Computed values

We ran Tersoff (force field) on Si7C (space group P3m1) (+0.8% uniaxial strain along [11-20]) and found that its V/N is 17.5 Å³/atom.
When vacancy-ordered double perovskite Cs2TeBr6 (space group Fm-3m) is calculated with HSE, the computed min. direct gap is 2.912 eV.
When tetragonal BaTiO3 (space group P4mm) (uniaxial [001] strain of -4.5%) is calculated with GGA-PBEsol, the CBM effective mass is 0.61 mₑ. Measurements on BaTiO3 (P4mm) find an electron mass of 6.5 m_e (n-type).
When CrSi2-type TaGe2 is calculated with GGA-PBEsol, the lattice constant a is 4.944 Å, the cell length c is 6.739 Å, the mass density is 11.39 g/cm3, the average nearest-neighbour interatomic distance is 2.655 Å, the min. Ge–1NN distance is 2.649 Å and the largest Ge–ligand distance in the first coordination shell is 2.877 Å. As measured, it has a = 4.96, c = 6.75 Å (C40) and a density of 11.28 g/cm³ (CrSi2 type, pycnometric).
When hcp Ir (space group P63/mmc) is calculated with MACE-MPA-0 (machine-learned potential) (remark: without LO-TO splitting), the ω_max(Γ) is 178 cm^-1.
We ran GGA-PBEsol on tetragonal NaMnAs (space group P4/nmm) (under +2.25% shear between [110] and [001]) and found that its magnetic moment per atom is 0.00 μB/atom.
We ran PBE+U on MgNi2Ge2O8 (space group P-3c1) and found that its V/N is 13.1 Å³/atom.
We ran PET-OMAD-S (machine-learned potential) on bcc Ta and found that its V/N is 17.7 Å³/atom. Measurements on it find a volume of 18.01 Å³/atom (diffraction).
We ran PBE+D3(BJ) on MoVS3Se (space group P3m1) (+0.75% uniaxial strain along [1-100]) and found that its lattice constant a is 3.193 Å, its cell length c is 12.04 Å, its mass density is 5.054 g/cm3, its average nearest-neighbour interatomic distance is 2.392 Å, its min. Se–1NN distance is 2.482 Å and its largest Se–ligand distance in the first coordination shell is 2.487 Å.
When hexagonal CoPtCu6 (space group P-6m2) (+1.5% isotropic strain within the (0001) plane) is calculated with EAM (force field), the E(ε) − E(0) is 4.623 meV/atom and the mean in-plane stress σ∥ (positive = tensile) is 4.001 GPa.
We ran LDA on rhombohedral Y3ScO6 (space group R3) (+0.5% isotropic strain within the (10-10) plane) and found that its V/N is 13.2 Å³/atom.
We ran r²SCAN on cubic Ca2MgOsO6 (space group Fm-3m) and found that its DOS within ~0.2 eV of EF is 0.263 states/eV per atom, its degree of spin polarisation around EF is 99.87 % and its largest atomic spin magnetic moment is 1.426 μ_B.